Computed values

We ran PBEsol on L12-ordered Au3Cu ((110)-plane biaxial strain: -2%) and found that its average volume per atom is 15.5 A^3/atom. As measured, unstrained Au3Cu (Pm-3m) has a volume of 17.07 Å³/atom (diffraction).

We ran HSE06 on LuScB2O6 [#148] (-1% uniaxial deformation along [0001]) and found that its average volume per atom is 10.6 A^3/atom.

When Ti2Bi [I4/mmm] is calculated with r2SCAN, the average volume per atom is 20.5 A^3/atom.

When FeS [#194] is calculated with HSEsol, the average volume per atom is 12.6 A^3/atom. In the lab, FeS (P-62c) shows a volume of 15.10 Å³/atom (diffraction).

We ran PET-OMat-S (machine-learned potential) on In2GaPSb2 [#8] and found that its average volume per atom is 30.7 A^3/atom.

When Al3InSb2Bi2 [Fmm2] is calculated with r2SCAN, the average volume per atom is 32.1 A^3/atom.

We ran r2SCAN on Ti4NiAl [#97] and found that its average volume per atom is 15.9 A^3/atom.

We ran r2SCAN on Zn2PN3 [Cmc21] (-1% uniaxial strain along [100]) and found that its average volume per atom is 10.4 A^3/atom.

When AuBrCl [#11] is calculated with r²SCAN+D3(BJ), the average volume per atom is 27.0 A^3/atom.

We ran PBEsol on CuAuIn2Te4 [#82] and found that its average volume per atom is 31.0 A^3/atom.

When B2NP [P3m1] is calculated with LDA, the average volume per atom is 8.5 A^3/atom.

We ran PBEsol on CaRuRhP2 [#119] and found that its average volume per atom is 15.4 A^3/atom.